| formula | space group | system | functional | remark | result | experimental value |
|---|---|---|---|---|---|---|
| Sn2VO5 | P21/c | - | r²SCAN+U+rVV10 | - | max. atomic moment 1.46 μB; magnetisation μ<sub>0M</sub> 0.00 T; FM stabilisation energy against the most favourable competing order -15 meV per magnetic atom | - |
| Na2Ti2NbTe5 | Pmm2 | (010) surface | DFT (r2SCAN) | - | specific surface energy 0.5 J/m2 | - |
| ZrAg<sub>4</sub>As<sub>3</sub> | P2<sub>1</sub>/m | - | r²SCAN+rVV10 | - | magnetic moment 0.0 μB per atom | - |
| Ni<sub>2</sub>Cr<sub>2</sub>Se<sub>5</sub> | C2/m | - | r²SCAN+rVV10 | - | density 6.27 g/cc; atomisation energy per atom 4.02 eV per atom; DOS at E<sub>F</sub> 0.056 per eV per atom | - |
| CoCO3 | R-3c | - | DFT (r2SCAN) | - | mean atomic volume 9 A^3/atom | volume = 9.37 Å³/atom (diffraction) |
| ScNiSb | F-43m | (211) face, spin polarization neglected | DFT (r2SCAN) | perhaps lowered by a distortion | specific surface energy 0.3 J/m2 | - |
| B<sub>46</sub>C<sub>13</sub> | P1 | - | DFT (r2SCAN) | - | density 2.58 g/cc; energy relative to competing phases 18 meV atom⁻¹; atomisation energy per atom 6.61 eV per atom | - |
| V4O5 | P41 | - | r²SCAN+U | the magnetic order is undecided | max. atomic moment 2.04 μB; magnetisation μ<sub>0M</sub> 0.00 T; FM stabilisation energy against the most favourable competing order -133 meV per magnetic atom | - |
| KFeS2 | C2/c | - | DFT (r2SCAN) | - | mean atomic volume 25 A^3/atom | volume = 24.80 Å³/atom (diffraction) |
| Ti<sub>11</sub>S<sub>2</sub> | C2/m | - | DFT (r2SCAN) | - | density 4.65 g/cc; energy relative to competing phases 47 meV atom⁻¹; atomisation energy per atom 4.94 eV per atom; DOS at E<sub>F</sub> 0.99 per eV per atom | - |
| NiPt<sub>2</sub>CuGe<sub>4</sub> | P2/m | - | r²SCAN+rVV10 | - | density 10.61 g/cc; atomisation energy per atom 4.98 eV per atom; DOS at E<sub>F</sub> 0.348 per eV per atom | - |
| AuF<sub>4</sub> | P2<sub>1</sub>/c | - | r²SCAN+rVV10 | - | B<sub>0</sub> 24 GPa | - |
| MnSi | P4/mmm | (101) surface | DFT (r2SCAN) | - | E<sub>vac</sub> − E<sub>F</sub> 4.6 eV | - |
| LiCoAs | P4/nmm | - | DFT (r2SCAN) | - | formation enthalpy -0.5 eV per atom | - |
| MnAl3 | Pm-3m | - | r²SCAN, by a search for non-collinear orders | - | M<sub>tot</sub> (noncollinear) 2.08 μB per formula unit | - |
| CuGaMoO5 | Pca21 | - | DFT (r2SCAN) | - | magnetic moment 0.0 μB per atom | - |